formula & space group & system & theory & result & experiment \\
\hline
NbCuO3 & R3c & - & PBE & calculated E_gap 0.52 eV & NbCuO3 (C2/m): band gap = 1.89 eV (powder, diffuse reflectance) \\
InAuMn2 & P4/mmm & -2% (110) biaxial strain & MACE-MPA-0 (machine-learned potential) & volume per atom 16.7 Å^3/atom & - \\